Calculations on Ca2Au2Cd3 (C2/m) with PBEsol yield a volume of 22.6 Å³/atom.
Calculations on scheelite-type ScVO4 (I41/a) (-0.5% biaxial strain in the (001) plane) with PBEsol yield a volume of 10.2 Å³/atom. In experiments on unstrained ScVO4 (I41/amd), the volume is 11.72 Å³/atom (diffraction).
With PBEsol, we obtain for Pd$_{2}$AuBi$_{4}$ (R$\bar{3}$m) (at 3 GPa) a volume of 23.7 Å³/atom.
Calculations on FeCoNi$_{3}$ (R3m) (at 8 GPa) with r2SCAN yield a volume of 10.4 Å³/atom.
Calculations on C$_{2}$HgN$_{2}$Se$_{2}$ (P2$_{1}$/c) (under uniaxial strain of -2% in the [010] direction) with rVV10 yield a volume of 21.4 Å³/atom.
With N12, we obtain for CmPt2 (Fd-3m) (at 3 GPa) a volume of 18.5 Å³/atom.
With CHGNet 0.3.0 (machine-learned potential), we obtain for layered perovskite SRO214 (at 10 GPa) a volume of 13.2 Å³/atom. Experiment gives Sr2RuO4 (I4/mmm) at ambient pressure a volume of 13.55 Å³/atom (100 K, diffraction).
Calculations on FeNiHf$_{2}$O$_{6}$ (R3) with SevenNet-0 (machine-learned potential) yield a volume of 11.9 Å³/atom.